Computed values

When Mg₆Si₂NF (space group Fm-3m) ((111) plane strained biaxially by +0.8%) is calculated with B3LYP, the V/N is 15.9 Å^3/atom. We ran DFT (r2SCAN) on Mo₂TaNbAs₆ (space group Cm) (at p = 12 GPa) and found that its V/N is 16.8 Å^3/atom. When Ba4TiRu3O12 (space group R-3m) (at 7.5 GPa) is calculated with MACE-MPA-0 (machine-learned potential), the V/N is 13.3 Å^3/atom. When Cs₂LiYI₆ (space group Fm-3m) (+1% axial strain in the [110] direction) is calculated with DFT-PBEsol, the V/N is 41.2 Å^3/atom. When Ta7V (space group R-3m) is calculated with DFT-PBEsol, the V/N is 17.1 Å^3/atom. We ran PET-MAD-S 1.6 (machine-learned potential) on Cd₂Zn₄STe₂Se₃ (space group Cm) and found that its V/N is 26.0 Å^3/atom. When AgInSeTe (space group R3m) ((0001) plane strained biaxially by +2.4%) is calculated with DFT-PBEsol, the V/N is 31.0 Å^3/atom. When Ce₂AsCl₂I (space group P4mm) (+3% axial strain in the [001] direction) is calculated with DFT-PBEsol, the V/N is 25.2 Å^3/atom. When CsCuF4 (space group P4/mmm) is calculated with SCAN, the V/N is 15.5 Å^3/atom. We ran HSE06+D3 on C₄H₁₂I₄N₂ (space group P-1) and found that its V/N is 14.9 Å^3/atom. As measured, C4H12I4N2 (P-1) has a volume of 14.74 Å³/atom (295 K, diffraction). When niobium gallium carbide MAX phase (-0.5% axial strain in the [0001] direction) is calculated with HISS+SOC, the V/N is 14.1 Å^3/atom. We ran DFT-PBEsol on Ag3NbO4 (space group I-42m) and found that its V/N is 15.8 Å^3/atom. When AuRhGeS4 (space group Imma) (-1.5% biaxial strain in the (100) plane) is calculated with DFT (r2SCAN), the V/N is 18.2 Å^3/atom. We ran DFT-PBEsol on Co₇Ir (space group I4/mmm) (remark: doubtful: it relaxed to a cell whose proportions differ from the given one's by over 8%) and found that its V/N is 11.1 Å^3/atom. We ran DFT-PBEsol on MoRh (space group P4/mmm) and found that its V/N is 14.3 Å^3/atom. We ran PET-OMat-S (machine-learned potential) on RuCo3Si8 (space group Cmmm) (at 8 GPa) and found that its V/N is 12.9 Å^3/atom. When TiAu₄ (space group I4/m) is calculated with HSEsol, the V/N is 16.4 Å^3/atom. When LaBi₂O₄I (space group P4/mmm) is calculated with BEEF-vdW, the V/N is 20.5 Å^3/atom. As measured, LaBi2O4I (P4/mmm) has a volume of 19.32 Å³/atom (diffraction). We ran DFT (r2SCAN) on monoclinic yttrium niobate ((010) plane strained biaxially by -1.5%) and found that its V/N is 12.1 Å^3/atom. As measured, unstrained YNbO4 (C2/c) has a volume of 12.36 Å³/atom (diffraction). We ran DFT (r2SCAN) on Sc₂Rh₄Au₂B (space group I4/mmm) and found that its V/N is 14.9 Å^3/atom. When LiNbS₂ (space group P-6m2) is calculated with vdW-DF-C09, the V/N is 16.0 Å^3/atom. Measurements on LiNbS2 (P63/mmc) find a volume of 15.49 Å³/atom (diffraction). When W₂Mo₅ (space group I4/mmm) is calculated with HSE12s, the V/N is 15.4 Å^3/atom. When NiAg₈ (space group I4/mmm) is calculated with DFT-PBEsol, the V/N is 15.9 Å^3/atom. We ran DFT (r2SCAN) on RuCo₂NiAl₂ (space group P3m1) (at p = 5 GPa) and found that its V/N is 11.6 Å^3/atom.